DFT results

ordered In$_{0.5}$Ga$_{0.5}$Sb (space group P3m1) / DFT-LDA / V/N 30.7 Å3/atom
Zn$_{3}$LaSi$_{2}$ (space group P6/mmm) / PET-OMAD-S (machine-learned potential) / V/N 17.5 Å3/atom
cubic tungsten trioxide, -3% strain applied along the [001] axis / SevenNet-l3i5 (machine-learned potential) / V/N 14.0 Å3/atom [observed: unstrained WO3 (P21/c): volume = 13.24 Å³/atom (diffraction)]
CuMgSrP$_{2}$ (space group P3m1) / MACE-MPA-0 (machine-learned potential) / V/N 21.4 Å3/atom
ordered GaTe$_{0.5}$Se$_{0.5}$ (space group P3m1) / r²SCAN+D3(BJ) / V/N 27.4 Å3/atom
Sr2Ag5Zn5 (space group P6mm), +1% biaxial strain in the (0001) plane / PET-OMat-S (machine-learned potential) / V/N 21.1 Å3/atom
calcite calcium carbonate (space group R$\bar{3}$c) / SevenNet-0 (machine-learned potential) / V/N 12.7 Å3/atom [observed: volume = 12.25 Å³/atom (diffraction)]
Y$_{3}$Si$_{6}$N$_{11}$ (space group P4bm) / r2SCAN meta-GGA / V/N 11.9 Å3/atom
ordered Ga$_{0.8}$Al$_{0.2}$P (space group I$\bar{4}$m2) / GFN1-xTB (tight binding) / V/N 22.3 Å3/atom
zirconium disulfide (space group P$\bar{3}$m1) / PBE+D3(BJ) / V/N 21.8 Å3/atom
MoTi$_{2}$NbN$_{4}$ (space group P4/mmm), under 6 GPa / DFT (PBEsol) / V/N 9.6 Å3/atom
ordered Mg$_{0.125}$Zn$_{0.875}$O (space group Pm), +0.8% strain applied along the [010] axis / PET-OMat-S (machine-learned potential) / V/N 12.4 Å3/atom
Cu2ThN2 (space group P-3), at 6 GPa / r2SCAN meta-GGA / V/N 13.0 Å3/atom
GaInSSe (space group P3m1) / MACE-MPA-0+D3(BJ) (machine-learned potential) / V/N 26.0 Å3/atom
Mo$_{3}$WNb (space group Fmm2), (001)-plane biaxial strain: +2% / revPBE / V/N 16.8 Å3/atom
NbRb$_{3}$O$_{8}$ (space group I$\bar{4}$2m) / SevenNet-l3i5 (machine-learned potential) / V/N 17.9 Å3/atom
ordered Ge$_{0.75}$Si$_{0.25}$ (space group P$\bar{4}$m2) / GFN1-xTB (tight binding) / V/N 23.7 Å3/atom
ordered Ge$_{0.75}$Si$_{1.25}$C (space group P3m1), under 1.5 GPa / DFT (PBE) / V/N 14.7 Å3/atom
ordered Hf$_{0.25}$Zr$_{0.75}$O$_{2}$ (space group Amm2), (010)-plane biaxial strain: -0.5% / PET-OMat-S (machine-learned potential) / V/N 11.4 Å3/atom
CoRuMoNb (space group Pmmm), (100)-plane biaxial strain: +1% / DFT-LDA / V/N 13.9 Å3/atom
tantalum tetratelluride (space group P4/mcc) / vdW-DF-C09 / V/N 28.9 Å3/atom [observed: TaTe4 (P4cc): volume = 28.89 Å³/atom (diffraction)]
In$_{2}$GaAs$_{2}$Sb (space group P3m1) / r2SCAN meta-GGA / V/N 28.8 Å3/atom
SnPbTl$_{2}$I$_{6}$ (space group P4/mmm) / PET-MAD-S 1.6 (machine-learned potential) / V/N 47.9 Å3/atom
TaBiTe$_{4}$ (space group Pmn2$_{1}$) / PBE+D3(BJ) / V/N 30.5 Å3/atom
Zn$_{2}$CoMo (space group P4/mmm) / MACE-MPA-0 (machine-learned potential) / V/N 13.7 Å3/atom
fcc titanium, (110)-plane biaxial strain: -1.5% / DFT (PBEsol) / V/N 16.3 Å3/atom [observed: unstrained Ti (P63/mmc): volume = 17.66 Å³/atom (diffraction)]
antiperovskite La3AlN (space group Pm-3m) / MACE-MPA-0 (machine-learned potential) / V/N 25.9 Å3/atom
Ni$_{6}$CoPd (space group P4/mmm) / DFT (PBEsol) / V/N 11.0 Å3/atom
ZnPbS$_{2}$ (space group R$\bar{3}$m) / PW91 / V/N 21.3 Å3/atom
InBAlN$_{3}$ (space group Cm) / DFT (PBE) / V/N 10.9 Å3/atom
Bi1 Ge1 Sb1 Te4 (space group I-4m2) / DFT (PBEsol) / V/N 31.7 Å3/atom
ordered Ga$_{0.25}$Al$_{0.75}$As (space group Amm2), (100)-plane biaxial strain: +1.2% / GFN1-xTB (tight binding) / V/N 22.6 Å3/atom